Computed values

Ba₂CaO₆W (space group C2/m), +2% uniaxial strain along [001] by DFT (PBEsol) → volume 15 Å^3/atom; vs expt.: unstrained Ba2CaO6W (I4/m): volume = 14.76 Å³/atom (diffraction)
Ti3AuN (space group Pm-3m) by HSE06 hybrid DFT → ΔHf -1.1 eV per atom
AsB₄PSb₂ (space group R3m), +0.5% uniaxial strain along [11-20] by PET-OMAD-S+D3(BJ) (machine-learned potential) (remark: without LO-TO splitting) → top zone-centre optical mode 774 cm^-1
Zr3VC2N2 (space group R-3m) by PET-OMat-S (machine-learned potential) (remark: not the ground state) → ΔHf -1.1 eV per atom
CoGeNiSi (space group Pmn2₁) by PET-OMat-S (machine-learned potential) (remark: without LO-TO splitting) → top zone-centre optical mode 385 cm^-1
KO₄Rb₂Tc (space group I4̄), at 7.5 GPa by r2SCAN meta-GGA → (V − V0)/V0 -15.56 %
AlCHf₂In (space group P4/mmm) by WC → DOS near EF (about ±0.2 eV) 0.587 states/eV per atom
Ru₃W₅ (space group Cmmm) by HSE06 hybrid DFT → DOS near EF (about ±0.2 eV) 0.344 states/eV per atom, VRH shear modulus G 149.9 GPa, Young's modulus (Voigt–Reuss–Hill average) 389.8 GPa, Poisson's ratio (Voigt–Reuss–Hill average) 0.300, polycrystalline P-wave velocity 5.572 km s⁻¹, transverse acoustic velocity vT in polycrystalline form 2.976 km s⁻¹
CaF2-type Al₂Pt, -2.4% uniaxial strain along [111] by rVV10+SOC → softest optical mode frequency at q = 0 (negative if unstable) 226.5 cm^-1
Ba₂MnO₆Sn (space group Fm3̄m) by DFT (PBEsol) (remark: not the ground state) → ΔHf -2.3 eV per atom
N₄VW₃ (space group Amm2) by PET-OMAD-S (machine-learned potential) → softest optical mode frequency at q = 0 (negative if unstable) 127.1 cm^-1
Ta2CrMnCo2 (space group C2/m) by DFT (PBEsol) → E_mix (ref. Ta₂CrMn₃ and Ta₂CrCo₃, both R3̄m) -5.390 meV atom⁻¹, Poisson's ratio (Voigt–Reuss–Hill average) 0.299, polycrystalline P-wave velocity 5.731 km s⁻¹, transverse acoustic velocity vT in polycrystalline form 3.069 km s⁻¹, Debye temperature from elastic constants 438.4 K
CNbZr (space group P3m1) by HSE06 hybrid DFT → DOS near EF (about ±0.2 eV) 0.877 states/eV per atom, mean Fermi velocity ⟨vF⟩ 3.088 10⁵ m/s
AgCdLaSb₂ (space group P3m1), +4.5% shear strain between [11-20] and [1-100] by r2SCAN meta-GGA → softest optical mode frequency at q = 0 (negative if unstable) 41.84 cm^-1
Br₆Cs₂MnSr (space group Fm3̄m) by HSE06 hybrid DFT → density ρ 3.988 g/cm3, average nearest-neighbor distance ⟨dNN⟩ 2.994 angstrom, lattice parameter a 11.39 angstrom, average Mn-site bond length (6 nearest neighbors) 2.696 angstrom
ordered W₀.₅Mo₀.₅GeSi (space group Amm2) by r2SCAN meta-GGA → lattice parameter a 4.617 angstrom, lattice constant b 4.620 angstrom, unit-cell parameter c 7.993 angstrom, density ρ 9.374 g/cm3, average nearest-neighbor distance ⟨dNN⟩ 2.622 angstrom
HfNiPd (space group I4mm) by AM05 → DOS near EF (about ±0.2 eV) 0.695 states/eV per atom, mean Fermi velocity ⟨vF⟩ 3.769 10⁵ m/s
Se₄SnTi (space group C2/m), +1.2% biaxial strain in the (100) plane by DFT-LDA → DOS near EF (about ±0.2 eV) 0.421 states/eV per atom, total energy per atom referenced to zero strain 2.010 meV atom⁻¹, mean in-plane stress σ∥ (positive = tensile) 1.181 GPa
Cd₂H₈PdPt (space group C2/m) by HSE06 hybrid DFT → volume 10 Å^3/atom
In4SbPBi2 (space group I-4) by B3LYP → volume 36 Å^3/atom
GaH₆Y (space group R3̄m) by PET-MAD-S 1.6 (machine-learned potential) → softest optical mode frequency at q = 0 (negative if unstable) -69.24 cm^-1
ordered In₀.₅Ga₀.₅S (space group R3m) by PBEsol on HSE06 bands + spin-orbit coupling → hole mobility within the (001) plane at room temperature 19.25 cm²/Vs, hole mobility μh along [001] at room temperature 156.9 cm²/Vs, ⟨μh⟩ in the strained plane (300 K) 19.25 cm²/Vs, μh,⊥ (⊥ to strained plane, T = 300 K) 156.9 cm²/Vs
Sn3SSe5 (space group R3) by AK13 → hole effective mass mh* harmonically averaged over directions 1.164 mₑ
2H-Te₂V, on the lattice of MoTe2 by rVV10 → DOS near EF (about ±0.2 eV) 0.245 states/eV per atom, spin polarization ratio near the Fermi energy -2.94 %, max. atomic spin moment ms 1.019 Bohr magnetons
CrSbF6 (space group R-3) by HSE06 hybrid DFT (remark: doubtful: two programs disagree under PBEsol) → volume 16 Å^3/atom
CdInNSc₂ (space group P4/mmm) by rev-vdW-DF2 → DOS near EF (about ±0.2 eV) 0.443 states/eV per atom
CuInS₄Si (space group I4̄), +0.5% biaxial strain in the (001) plane by DFT (PBEsol) → calculated bandgap 1.5 eV
AlTi₂ (space group P6₃/mmc) by vdW-DF3-opt2 → volume 16 Å^3/atom
AlN₃Sc₂ (space group Pmmn) by DFT (PBEsol) (remark: doubtful) → CBM effective mass 0.32 mₑ
Li₂Se₃Si (space group Imm2), on the lattice of Li2GeSe3 by SevenNet-0 (machine-learned potential) → softest optical mode frequency at q = 0 (negative if unstable) 58.09 cm^-1
Cr₃MoNb₂ (space group R3̄m), -1% biaxial strain in the (0001) plane by DFT (PBEsol) → DOS near EF (about ±0.2 eV) 1.179 states/eV per atom, total energy per atom referenced to zero strain 2.294 meV atom⁻¹, mean in-plane stress σ∥ (positive = tensile) -2.868 GPa
Ga4AlP2As3 (space group R3m) by PET-OMat-S (machine-learned potential) → ΔHf -0.4 eV per atom